Benchmark for NbSe2Cl2 (P-1)

Volume
- lab: 23.68 Å³/atom (diffraction)
- calculated, r²SCAN+D3(BJ)-ATM: 24.02 Å³/atom
- calculated, vdW-DF-cx: 23.43 Å³/atom
- calculated, SevenNet-l3i5+D3(BJ) (machine-learned potential): 23.3 Å³/atom
- calculated, GGA-PBE: 27.85 Å³/atom
- calculated, rev-vdW-DF2: 23.55 Å³/atom
- calculated, HSE06+D3: 23.93 Å³/atom
- calculated, PET-OMat-S+D3(BJ) (machine-learned potential): 23.11 Å³/atom
- calculated, rVV10: 24.21 Å³/atom
- calculated, r²SCAN+rVV10: 23.78 Å³/atom
- calculated, r²SCAN+D3(BJ): 23.62 Å³/atom